Within DFT (LDA), beta-ZrSi [Cmcm] is found to have an average DOS within approximately ±0.2 eV of the Fermi level of 0.272 states/eV per atom and an average Fermi velocity of 5.080 10⁵ m/s.

Measurements on unstrained Sn (beta-Sn, body-centred tetragonal, I41/amd) find a highest zone-centre phonon of 125.1 cm⁻¹ (300 K, Raman scattering). β-Sn [I41/amd] (-0.5% uniaxial strain along [001]) was studied in DFT (r2SCAN) (remark: without LO-TO splitting), where its highest phonon wavenumber at q = 0 (without LO–TO splitting) equals 126 1/cm.